Computed values

ordered In0.25Ga0.75S (#156) was studied in PET-MAD-S 1.6+D3(BJ) (machine-learned potential), where its B_0 equals 38 GPa.

silicon dioxide (#15) was studied in r2SCAN, where its computed lowest direct bandgap equals 6.143 eV. In experiments on SiO2 (P42/mnm), the optical gap is 8.75 eV (single crystal, 290 K, optical absorption threshold).

cesium thallium nickel fluoride (Cs2TlNiF6) (#225) (under 15 GPa) was studied in LDA, where its length of lattice vector a equals 8.259 Å, its density equals 7.580 g cm⁻³, its average nearest-neighbor distance equals 2.113 Å, its shortest Ni–X distance (X in the first shell) equals 1.857 Å, its first-shell Ni bond distance (max.) equals 1.857 Å and its volume strain ε_V equals -14.65 %.

silver vanadium oxide (Ag7VO6) (#146) was studied in PBE+U, where its volume equals 16 Å3/atom.

Zn2SeTe (P3m1) (+1.5% biaxial strain in the (11-20) plane) was studied in HSE06@PBE, where its computed bandgap energy equals 1.1 eV. As measured, unstrained ZnSe0.5Te0.5 (alloy, F-43m) has a band gap of 2.3 eV.

Within PBEsol, palladium(II) selenide (#225) is found to have an electronic DOS in a window of about ±0.2 eV centered on the Fermi energy of 0.570 states/eV per atom, a ⟨v_F⟩ of 9.497 10⁵ m/s and a relative energy E_rel (reference: P42/m structure) of 95.83 meV atom⁻¹.

barium ruthenium niobium oxide (Ba2RuNbO6) (#123) (+2% equibiaxial strain in (001)) was studied in PBE, where its length of lattice vector a equals 4.184 Å, its c-axis length equals 8.018 Å, its density equals 6.680 g cm⁻³, its average nearest-neighbor distance equals 2.191 Å, its shortest O–X distance (X in the first shell) equals 1.950 Å and its first-shell O bond distance (max.) equals 2.092 Å.

Within SevenNet-l3i5 (machine-learned potential), niobium dioxide (#12) (+1.2% equibiaxial strain in (100)) is found to have an energy relative to the unstrained structure of 2.012 meV atom⁻¹ and a ⟨σ_∥⟩ (tension positive) of 1.973 GPa.

CsO3Cl (#11) was studied in PBEsol+D3, where its computed lowest direct bandgap equals 5.165 eV.

tantalum ruthenium germanide (TaRuGe) (#129) was studied in MACE-MPA-0 (machine-learned potential), where its elastic stiffness coefficient c11 equals 132.2 GPa, its elastic stiffness coefficient c12 equals 198.8 GPa, its elastic stiffness coefficient c13 equals 141.7 GPa, its elastic stiffness coefficient c33 equals 393.2 GPa and its elastic stiffness coefficient c44 equals 13.04 GPa.

LiKHI (#99) (-1.5% equibiaxial strain in (100)) was studied in PBE (remark: doubtful), where its m_e* equals 0.56 mₑ.

Within PBEsol, rutile CrO2 (P42/mnm) (+1% uniaxial strain along [001]) is found to have a length of lattice vector a of 4.382 Å, a c-axis length of 2.919 Å, a density of 4.977 g cm⁻³, an average nearest-neighbor distance of 1.882 Å, a shortest O–X distance (X in the first shell) of 1.882 Å and a first-shell O bond distance (max.) of 1.900 Å. When unstrained CrO2 (P42/mnm) is measured, a = 4.419, c = 2.915 Å and the density is 4.8 g/cm³ (powder).

Within PBE+U, CrAgOF3 (#4) is found to have a formation energy from the elements of -2.1 eV/atom.

Within PBEsol, rock-salt scandium monosulfide is found to have a volume of 17 Å3/atom. In experiments on ScS (Fm-3m), the volume is 17.23 Å³/atom (diffraction).

rhenium silver chloride (ReAg2Cl6) (#148) (-2.4% equibiaxial strain in (0001)) was studied in rev-vdW-DF2, where its largest local spin magnetic moment μ_spin equals 2.245 μB, its energy relative to the unstrained structure equals 4.531 meV atom⁻¹ and its ⟨σ_∥⟩ (tension positive) equals -1.216 GPa.

Within MACE-MPA-0 (machine-learned potential), SnGe3O8 (Cmmm) is found to have a formation energy from the elements of -1.8 eV/atom.

Within r2SCAN+rVV10, low-temperature chromium(III) iodide is found to have a largest local spin magnetic moment μ_spin of 3.067 μB. Experiment gives it an ordered moment of 3 μB (for Cr, 4 K, neutron powder diffraction).

Within PBE, Rh3MnB2C2 (#187) is found to have an electronic DOS in a window of about ±0.2 eV centered on the Fermi energy of 0.281 states/eV per atom.

titanium tungsten oxide (TiWO5) (#26) (-1% equibiaxial strain in (001)) was studied in PET-OMAD-S (machine-learned potential), where its volume equals 16 Å3/atom.

La4B2N5 (#12) (uniaxial strain ∥ [100]: -1.6%) was studied in WC, where its electronic DOS in a window of about ±0.4 eV centered on the Fermi energy equals 0.143 states/eV per atom.

A freestanding sheet of vanadium rhenium sulfide (VReS4) was studied in PBE, where its reciprocal of the direction-averaged inverse hole effective mass equals 3.029 mₑ.

Within r2SCAN+rVV10, ferberite (FeWO4) (P2/c) is found to have a net magnetization of 0.7 Bohr magnetons per atom.

Within PBE, mercury chromium oxide (Hg2CrO4) (#139) is found to have a net magnetization of 0.1 Bohr magnetons per atom.

hafnium tantalum niobium carbide (HfTa2Nb2C5) (#166) (-4.5% equibiaxial strain in (0001)) was studied in PBE, where its length of lattice vector a equals 3.047 Å, its c-axis length equals 40.32 Å, its density equals 12.08 g cm⁻³, its average nearest-neighbor distance equals 2.204 Å, its shortest Hf–X distance (X in the first shell) equals 2.254 Å and its first-shell Hf bond distance (max.) equals 2.254 Å.

Within SevenNet-l3i5 (machine-learned potential), WMoO6 (Cmm2) (+1.5% uniaxial strain along [010]) is found to have an energy relative to the unstrained structure of 1.190 meV atom⁻¹ and a uniaxial normal stress (compression negative) of 1.745 GPa.

ordered NiGe0.25Si0.75 (#6) (+3% equibiaxial strain in (001)) was studied in SCAN, where its computed bandgap energy equals 0.0 eV.

trinickel silicide (#221) was studied in LAK, where its ⟨v_F⟩ equals 1.690 10⁵ m/s.

Within RPBE, ordered WSe1.25Te0.75 (#156) (uniaxial strain ∥ [1-100]: -1.5%) is found to have a reciprocal of the direction-averaged inverse hole effective mass of 1.033 mₑ.

ordered In0.5Al0.5N (#156) (+1% equibiaxial strain in (0001)) was studied in PBE+D3(BJ), where its energy relative to the unstrained structure equals 2.473 meV atom⁻¹ and its ⟨σ_∥⟩ (tension positive) equals 3.002 GPa.

Within r2SCAN, Cd5Hg2SeTe6 (Imm2) (+1% biaxial strain in the (001) plane) is found to have a first-shell Te bond distance (max.) of 2.856 Å and an ε_⊥ (normal to the (001) plane) of -1.400 %.

Within r2SCAN, niobium tungsten selenide (NbWSe4) (#12) (+2% equibiaxial strain in (100)) (remark: doubtful) is found to have an electronic DOS in a window of about ±0.4 eV centered on the Fermi energy of 0.430 states/eV per atom.

double perovskite Ba2MgWO6 (Fm-3m) was studied in WC, where its computed bandgap energy equals 2.8 eV.